Computed values

Formula; Symmetry; Method; V/N [Å3/atom]; measured
matlockite-type BaClF; P4/nmm; PET-OMAD-S+D3(BJ) (machine-learned potential); 21.9; volume = 23.56 Å³/atom (diffraction)
perovskite-type BLaRh3; -; r2SCAN meta-GGA; 15.5; volume = 15.27 Å³/atom (diffraction)